Simulation summary

At the HSE06 level, LiNbB$_2$O$_6$ (R$\bar{3}$) shows a computed bandgap of 4.93 eV.
At the r²SCAN+rVV10 level, Au$_2$KRbI$_4$ (I222) shows a heat of formation of -0.85 eV/atom.
According to HSE06, Sc$_2$O$_2$ICl (Pmm2) has a computed bandgap of 3.08 eV.
At the r²SCAN level, α-Pd$_3$Nb shows a transport spin polarization (negative if minority spins dominate) of 0.0 %, a smallest principal plasma frequency of 3.61 eV, a largest principal plasma frequency of 4.93 eV, a ρ$_{0λ}$ of 13.4 10⁻¹⁶ Ω m², a resistivity times electron mean free path along the axis where the product is smallest of 11.5 10⁻¹⁶ Ω m² and a ρλ figure of merit along the least favorable axis of 19.6 10⁻¹⁶ Ω m².
At the r²SCAN level, Pt$_2$BaRa$_3$ (P$\bar{4}$m2) shows a net magnetization of 0.00 Bohr magnetons per atom.
According to r²SCAN, Zr$_2$LiN$_3$ (Cmcm) has a static dielectric constant ε$_0$ of 24.0.
According to HSE06, CrLiS$_2$ (I4$_1$/amd) has a computed bandgap of 1.11 eV.
According to r²SCAN with independent particles and HSE06's gap, In$_2$BF$_5$ (P$\bar{1}$) has an electronic contribution to the relative permittivity at the independent-particle level of 3.80, a spread of the absorption onset energy E$_{onset}$ between polarisations of 0.90 eV, a theoretical maximum solar cell efficiency for a film 500 nm thick of 8.5 % and an optical absorption coefficient α at 589 nm of 0.00 per μm.
At the r²SCAN+rVV10 level, Lu(IO3)(OH)2 (P1) shows an average volume per atom of 14.4 Å³/atom.
According to r²SCAN, TaInO$_3$ (Fd$\bar{3}$m) has a heat of formation of -2.44 eV/atom.
According to PBE, Sn$_2$AgLiTe$_3$ (R3m) has a computed minimum vertical gap between the valence and conduction bands of 0.51 eV.
According to r²SCAN, Li$_3$BN$_2$ (I4/mmm) has an ion-clamped dielectric constant of 3.74.
According to r²SCAN+rVV10, Sr3Zn3As4 (I-43d) (remark: without LO-TO splitting) has a highest-frequency Γ mode without LO–TO splitting of 208 cm-1.
At the r²SCAN+rVV10 level, Cs$_2$GeSbAs (Ima2) shows an average volume per atom of 39.9 Å³/atom.
According to a learned potential, at 300 K with vibrations, on a structure that the potential relaxed and DFT didn't, CaLaON (F-43m) has a V(300 K) from an ML potential including phonons of 16.61 Å³/atom.
At the PBE level, AgPdMg$_2$ (Fm$\bar{3}$m) shows a heat of formation of -0.48 eV/atom.
At the HSE06 level, InAlO2 (Pbca) shows a computed bandgap of 1.34 eV.
Measurements on V2O5 (Pmmn) find a volume of 12.91 Å³/atom (diffraction). According to r²SCAN, at 300 K with vibrations, B-V2O5 (C2/c) has an equilibrium volume at 300 K (r2SCAN + phonons) of 10.31 Å³/atom.
According to PBEsol, Pd2CuIn (P4/mmm) has a net magnetization of 0.00 Bohr magnetons per atom.
According to an independent-particle absorption spectrum (r²SCAN+D4, shifted to HSE06's gap), WO2Cl2 (Fmm2) has an electronic contribution to the relative permittivity at the independent-particle level of 4.47, a ν$_d$ of 11.8, a spread of the absorption onset energy E$_{onset}$ between polarisations of 0.23 eV, an optical absorption coefficient α at 350 nm of 0.00 per μm and a computed absorption onset relative to the band gap of 0.03 eV.
According to Boltzmann equation in r²SCAN, K2Zn3O4 (C2/c) has a directionally averaged lattice thermal conductivity κ$_L$ at 300 K from the r2SCAN phonon BTE of 2.66 W/(m·K), a κ$_{ph}$ anisotropy ratio (max/min, 300 K, r2SCAN-BTE) of 1.67 and a lattice thermal conductivity along the least conductive direction at 300 K (BTE, r2SCAN) of 2.12 W/(m·K).
At the r²SCAN level, ZrHfO$_2$Se$_2$ (P2$_1$) shows an average volume per atom of 16.5 Å³/atom.
At the r²SCAN+rVV10 level, ZrIn$_2$Cl$_6$ (P$\bar{3}$1m) shows an average volume per atom of 31.8 Å³/atom.
At the r²SCAN+rVV10 level, Ba$_3$H$_2$S$_2$Br$_4$ (R3m) shows an average volume per atom of 30.9 Å³/atom.
According to r²SCAN, HgClO$_2$Br (P1) has a computed bandgap of 1.84 eV.
At the rev-vdW-DF2 level, AuCN (P6mm) shows an average volume per atom of 17.0 Å³/atom.
According to PBEsol, CuRhZr$_4$ (I422) has a heat of formation of -0.37 eV/atom.
At the r²SCAN level, ThSrAs$_2$ (R$\bar{3}$m) shows an ion-clamped dielectric constant of 11.05, a frequency of the lowest-lying optic mode at the zone centre of 91 cm-1 and a frequency of the highest optical mode at the Γ point (LO–TO splitting included) of 204 cm-1.
According to r²SCAN, Ni3ZnInS2 (R-3m) has a mass density of 6.59 g/cm3, an E$_{coh}$ of 3.83 eV/atom and a density of states at the Fermi level of 0.421 per eV per atom.
According to r²SCAN, AgSbP2Se6 (P21) has a heat of formation of -0.17 eV/atom.
According to anisotropic Eliashberg theory in r²SCAN, Zn$_5$Pt$_4$Ge$_3$ (P$\bar{4}$3m) has a superconducting transition temperature from anisotropic Eliashberg theory with the r2SCAN functional of 3.3 K.
According to PBE, C15 Pt$_2$Na has a net magnetization of 0.00 Bohr magnetons per atom.